Formula; Space group; Case; Method; Remark; Result; measured
rocksalt HfN; -; -; DFT-LDA; -; mean atomic volume 11 Å³/atom; volume 11.53 Å³/atom (diffraction)
Pt4GeSi3; Pmn21, No. 31; +3.6% biaxial strain in the (010) plane, other dimensions held; DFT (PBEsol); -; "density of electronic states g(E) within roughly 0.4 eV on either side of the Fermi level 0.281 states/eV per atom; E(ε) − E(0) 44.53 meV atom⁻¹; avg. in-plane stress (+ = tension) 11.74 GPa"; -
Bi2TiAlO6; Amm2; -2% uniaxial strain along [010]; SevenNet-0 (machine-learned potential); -; "E(ε) − E(0) 2.474 meV atom⁻¹; applied uniaxial stress (σ > 0 for tension) -3.220 GPa"; -
CuBiOCl2; Cmcm; -; MS2; doubtful: the gap is so narrow that the bands may be inverted; mh* (harmonic average over directions) 2.258 m_e; -
TiGePTe2; -; sheet, +2% biaxial strain in its plane; DFT (PBE); -; density of electronic states g(E) within roughly 0.2 eV on either side of the Fermi level 0.418 states/eV per atom; -
EuPd6Si6; Ibam; -; PBE+U; -; mean atomic volume 16 Å³/atom; -
Ni; Fm-3m, No. 225; spins ferromagnetic; DFT (PBEsol); -; mean atomic volume 10 Å³/atom; Ni (Fm-3m): volume 10.94 Å³/atom (diffraction)
ZnCu2Ni; P4/mmm, No. 123; -; PET-OMAD-S (machine-learned potential); without LO-TO splitting; highest Γ-point phonon frequency 259 cm-1; -